DFT results

ReMoS4, atomically thin sheet, +3% in-plane biaxial strain | r²SCAN+SOC | density of states within about 0.2 eV of the Fermi level: 0.386 states/eV per atom
cubic perovskite silver tantalate | DFT (PBE) | calculated band gap: 1.76 eV
Ga2ScBN4 (Pm) | DFT (PBE) | mean electron mass: 0.33 m_e
TlO4Cl (F-43m), ε_biax = +1.5% in the (110) plane | DFT-LDA | volume: 16.8 Å³/atom; vs measured: unstrained TlO4Cl (F-43m): volume = 18.36 Å³/atom (diffraction)